First-principles data

According to r2SCAN meta-GGA, a neutral O vacancy (site 3 of 5) in BaUSi2O8 (Cmcm) (24-atom supercell) (remark: doubtful: differences from other cells or methods may come from unequal k-meshes, smearings or other settings) has a highest spin magnetic moment among all atomic sites of 1.667 Bohr magnetons. At the r2SCAN meta-GGA level, the (010) surface of HfMnO4 (P2/c) (5.1 Å film) (remark: not the ground state) shows a highest spin magnetic moment among all atomic sites of 2.480 Bohr magnetons. According to HSE12s, a slab model of the (001) surface of FeF2 (thickness of about 10 Å, with substitution of the outermost F by H) has a highest spin magnetic moment among all atomic sites of 3.694 Bohr magnetons. According to TASK, BiFeAl2O6 (R3) (remark: not the ground state) has a highest spin magnetic moment among all atomic sites of 4.203 Bohr magnetons. At the r²SCAN+rVV10 level, Ag2CrGaF8(010) surface (Cmmm) (7.6 Å slab) shows a highest spin magnetic moment among all atomic sites of 2.534 Bohr magnetons. According to HSEsol, Sr2FeNiO6 (Fm-3m) has a highest spin magnetic moment among all atomic sites of 3.294 Bohr magnetons. According to GAM, a N-on-C substitution in CsCuC2 (P4_2/mmc) (on 1 of 16 sublattice sites) has a highest spin magnetic moment among all atomic sites of 0.057 Bohr magnetons. According to mTASK, the (100) surface of BaCoTe2O8 (C2/m) (8.5 Å film) has a highest spin magnetic moment among all atomic sites of 3.177 Bohr magnetons. At the r2SCAN meta-GGA level, VNbO4 (I41/a) shows a highest spin magnetic moment among all atomic sites of 1.593 Bohr magnetons. According to PBEsol+SOC, BaFeRhAs2(100) surface (I-4m2) (4.0 Å slab) has a highest spin magnetic moment among all atomic sites of 2.330 Bohr magnetons and a magnitude of the largest atomic orbital magnetic moment of 0.036 Bohr magnetons. At the HSE06 hybrid DFT level, an Ir-on-Be substitution in orthorhombic BeSiN2 (on 1 of 8 sublattice sites) (remark: doubtful) shows a highest spin magnetic moment among all atomic sites of 1.433 Bohr magnetons. According to DFT-LDA, ScZnCrO4 (Imma) has a highest spin magnetic moment among all atomic sites of 2.249 Bohr magnetons. According to DFT-LDA, NaFeO2 (Pc) has a highest spin magnetic moment among all atomic sites of 3.506 Bohr magnetons. In the lab, NaFeO2 (β, Pna21) shows an ordered moment of 4.2 μB (for Fe, 290 K). According to SCAN+rVV10, CrAs2 (Pnn2) has a highest spin magnetic moment among all atomic sites of 2.594 Bohr magnetons. At the r²SCAN+SOC level, CrAl8(001) surface (I4/mmm) (3.9 Å slab) shows a highest spin magnetic moment among all atomic sites of 3.821 Bohr magnetons and a magnitude of the largest atomic orbital magnetic moment of 0.014 Bohr magnetons. At the DFT (PBEsol) level, Rb2RuI6(111) surface (Fm-3m) (19.1 Å slab) shows a highest spin magnetic moment among all atomic sites of 1.270 Bohr magnetons. At the DFT (PBEsol) level, Ti3VFe4(110) surface (P4/mmm) (4.1 Å slab) (remark: doubtful) shows a highest spin magnetic moment among all atomic sites of 0.443 Bohr magnetons. At the HSE06+D3(BJ) level, VS2 (R3m) shows a highest spin magnetic moment among all atomic sites of 1.021 Bohr magnetons. According to r2SCAN meta-GGA, a neutral Si vacancy in Zn2GeSi2O8 (P-1) (26-atom supercell) (remark: doubtful) has a highest spin magnetic moment among all atomic sites of 0.750 Bohr magnetons. According to SOGGA, an As-on-S substitution (site 1 of 4) in CsCrP2S7 (C2) (on 1 of 28 sublattice sites) has a highest spin magnetic moment among all atomic sites of 2.805 Bohr magnetons. According to r2SCAN meta-GGA, SrV2O5 (P2_1/m) has a highest spin magnetic moment among all atomic sites of 0.766 Bohr magnetons. At the HSE06 hybrid DFT level, an As-on-Te substitution in Cs6OTe2 (Fm-3m) (with 25% arsenic) (remark: doubtful: differences from other cells or methods may come from unequal k-meshes, smearings or other settings) shows a highest spin magnetic moment among all atomic sites of 0.392 Bohr magnetons. According to HSE06 hybrid DFT, InFeIr2O7 (Imma) (remark: not the ground state; doubtful) has a highest spin magnetic moment among all atomic sites of 4.175 Bohr magnetons. According to r²SCAN+D3(BJ), OsHBr2Cl4 (C2/m) has a highest spin magnetic moment among all atomic sites of 1.999 Bohr magnetons and a mixing enthalpy with respect to C2/m OsHBr6 and C2/m OsHCl6 of 4.702 meV/atom. At the r2SCAN meta-GGA level, a Co-on-Cr substitution in Na2ScCrO4 (P2/m) (on 1 of 4 sublattice sites) (remark: doubtful) shows a highest spin magnetic moment among all atomic sites of 3.057 Bohr magnetons. According to r2SCAN meta-GGA, an Au-on-Ni substitution in inverse spinel NiFe2O4 (Imma) (on 1 of 4 sublattice sites) has a highest spin magnetic moment among all atomic sites of 4.069 Bohr magnetons. According to HSE06 hybrid DFT, TlMnCl3(010) surface (Pnma) (5.6 Å slab) has a highest spin magnetic moment among all atomic sites of 4.462 Bohr magnetons. According to TM, Ni3V2O8 (Cmce) has a highest spin magnetic moment among all atomic sites of 1.582 Bohr magnetons. In the lab, it shows an ordered moment of 2.4 μB (single crystal, for Ni, 0.1 K, single-crystal neutron diffraction). At the PBEsol+SOC level, Cs2RbFeF6 (Fm-3m) shows a highest spin magnetic moment among all atomic sites of 4.144 Bohr magnetons and a magnitude of the largest atomic orbital magnetic moment of 0.014 Bohr magnetons. At the r2SCAN meta-GGA level, a 2D slab of MoTlOCl4 shows a highest spin magnetic moment among all atomic sites of 0.470 Bohr magnetons. At the HSE06 hybrid DFT level, NaLi2CrO4(100) surface (I-42m) (10.0 Å slab) shows a highest spin magnetic moment among all atomic sites of 0.862 Bohr magnetons. At the DFT (PBEsol) level, Na3NpO4 (Fmmm) shows a highest spin magnetic moment among all atomic sites of 1.666 Bohr magnetons.